Calculated properties

crystal  space group  system  lab value  method  remark  result
CdHg3Te4  R3m, no. 160  -  -  HISS  -  calculated smallest valence-to-conduction band gap at the same k-point 0.548 eV
BaLuO6Br  P312, no. 149  at 9 GPa  -  HSE  -  calculated smallest valence-to-conduction band gap at the same k-point 3.051 eV
SiSSe  Ima2, no. 46  at 6 GPa  -  DD-r2SCANH  -  calculated smallest valence-to-conduction band gap at the same k-point 3.728 eV
RbLi2SeCl  I4mm, no. 107  -  -  RS-DDH  -  calculated smallest valence-to-conduction band gap at the same k-point 4.998 eV
double perovskite Ba2ScSbO6  -  -  band gap = 4.2 eV (powder, diffuse reflectance)  evGW@r2SCAN  -  calculated smallest valence-to-conduction band gap at the same k-point 6.588 eV
GeSi5  I-4m2, no. 119  -2% uniaxial strain along [110]  -  HSE12s  -  calculated smallest valence-to-conduction band gap at the same k-point 1.104 eV
Sr2CN2F2  P-3m1, no. 164  +1% uniaxial strain along [1-100], other dimensions held  -  HSE  -  calculated smallest valence-to-conduction band gap at the same k-point 4.923 eV; E_strain 0.499 meV per atom; σ_uniaxial (tensile > 0) 0.938 GPa
Ga7N2P2As3  R3m  +1.5% biaxial strain in the (0001) plane  -  PBE0  doubtful: the k-points may have missed a band edge, or a crossing of bands  calculated smallest valence-to-conduction band gap at the same k-point 0.353 eV
ferroelectric LiNbO3  R3c  +1% biaxial strain in the (0001) plane, other dimensions held  unstrained LiNbO3 (R3c): smallest direct gap = 4.0 eV (single crystal, 298 K, direct transition)  HSE  -  calculated smallest valence-to-conduction band gap at the same k-point 5.067 eV
Ba3SrAu2O4Br2  Cm, no. 8  -  -  DD-r2SCANH+SOC  -  calculated smallest valence-to-conduction band gap at the same k-point 4.465 eV
Ca2MgS3  P-3m1, no. 164  -  -  GW (G₀W₀@LDA)  -  calculated smallest valence-to-conduction band gap at the same k-point 5.079 eV
BeCd4Se2Te3  Cm, no. 8  -  -  PBE0  -  calculated smallest valence-to-conduction band gap at the same k-point 2.091 eV